Calculated properties

At the rVV10 level, VZrPtS6 [P3m1] shows a formation energy from the elements of -1.0 eV/atom. Experimentally, SrO (NaCl structure, Fm-3m) has a smallest direct gap of 5.79 eV (2 K, at X). According to B3LYP, SrO [P42/mnm] has a calculated min. direct gap of 4.043 eV. According to mBEEF, BaAu2GaGe [I-4m2] (-1.5% biaxial strain in the (110) plane) has a near-Fermi-level density of states (DOS, window half-width ≈ 0.2 eV) of 0.421 states/eV per atom, an energy relative to the unstrained structure of 2.024 meV atom⁻¹ and an average in-plane normal stress (+ tensile, − compressive) of -1.009 GPa. According to GGA-PBEsol, Y2SbTe [P4/mmm] has a calculated VBM–CBM gap of 0.0 eV. Measurements on unstrained Zn2GeO4 (R-3) find a highest zone-centre phonon of 802 cm⁻¹ (micro-Raman). At the r2SCAN meta-GGA level, Zn2GeO4 [Imma] (on the lattice of Zn2SiO4) (remark: without LO-TO splitting) shows a highest phonon wavenumber at q = 0 (without LO–TO splitting) of 834 1/cm. According to r2SCAN meta-GGA, CsBrCl2 [R-3m] has a θD from the mean sound velocity of 142.0 K. At the MS2 level, Ta3Ga [Pm-3n] shows a near-Fermi-level density of states (DOS, window half-width ≈ 0.2 eV) of 1.339 states/eV per atom. According to PET-OMAD-S (machine-learned potential), BaAuZn2 [R-3m] has a formation energy from the elements of -0.4 eV/atom. According to HSE06 hybrid DFT, WRh [P4/nmm] has a lowest optical phonon frequency at Γ (imaginary shown as negative) of 81.27 1/cm. According to PBEsol+DMFT, full-Heusler TiCo2Ge (on the lattice of TiCo2Si) has a calculated VBM–CBM gap of 0.0 eV. At the HSE06 hybrid DFT level, Li2CuNi5 [I4/mmm] shows a near-Fermi-level density of states (DOS, window half-width ≈ 0.4 eV) of 0.177 states/eV per atom, a spin polarization ratio near the Fermi energy of 29.49 % and a maximum local spin moment of 0.918 μ_B. At the PET-OMat-S (machine-learned potential) level, Na2Mg2SbP [P4/nmm] (2 + 2 superlattice) shows a bulk modulus K of 32 GPa.